Simulation summary

At the optPBE-vdW level, BaRhAsO6 [No. 149] shows a mean atomic volume of 14.7 Å3/atom. At the rev-vdW-DF2 level, Cs2Rb2TeHI [No. 44] shows a directionally averaged hole effective mass (harmonic mean) of 0.975 m_0, a G_VRH of 5.83 GPa, a Hill-averaged Young's modulus of 15.13 GPa, a max. Γ phonon freq. (computed cell) of 713.0 cm^-1, a Poisson's ratio νH in the Hill approximation of 0.297 and a polycrystalline longitudinal elastic wave velocity vl of 2.326 km/s. According to PET-OMAD-S (machine-learned potential), Sr2CuO3 [No. 71] (remark: without LO-TO splitting) has a highest Γ-point phonon frequency of 523 cm^-1. At the AM05 level, Mg4YSc3Ir2 [No. 38] (under biaxial strain of -2.25% in the (010) plane) shows an electronic density of states near the Fermi level (within about 0.2 eV) of 0.539 states/eV per atom, a strain energy Es of 5.671 meV atom⁻¹ and a mean in-plane stress σ∥ (positive = tensile) of -1.966 GPa. At the vdW-DF level, YFI2 [No. 194] (under biaxial strain of -3% in the (11-20) plane) shows a mean atomic volume of 28.8 Å3/atom. According to PBEsol, CaPd2Sn [R-3m] has a ΘD (elastic) of 243.6 K. According to r²SCAN+D3(BJ)+SOC, BaHgSe2 [No. 38] has a formation enthalpy of -1.38 eV per atom. At the MACE-MPA-0 (machine-learned potential) level, HfTaGe [No. 46] shows a mean atomic volume of 18.0 Å3/atom. Experiment gives In0.6Al0.4P (alloy, P63mc) a band gap of 2.23 eV (nanostructure, 300 K, photoluminescence). At the PBEsol level, ordered In0.6Al0.4P [No. 119] (under biaxial strain of +2% in the (001) plane) shows a calculated lowest direct band-gap energy E_dir of 1.160 eV. According to TASK, LiCaN [Pnma] has a calculated lowest direct band-gap energy E_dir of 2.946 eV. According to HSE06, Lu3CoNi2 [P4/mmm] has a total magnetic moment per atom of 0.27 μ_B/atom. According to MACE-MPA-0 (machine-learned potential), Cu2HgSnS4 [I-42m] (-2.4% uniaxial strain along [100]) (remark: without LO-TO splitting) has a highest Γ-point phonon frequency of 317 cm^-1.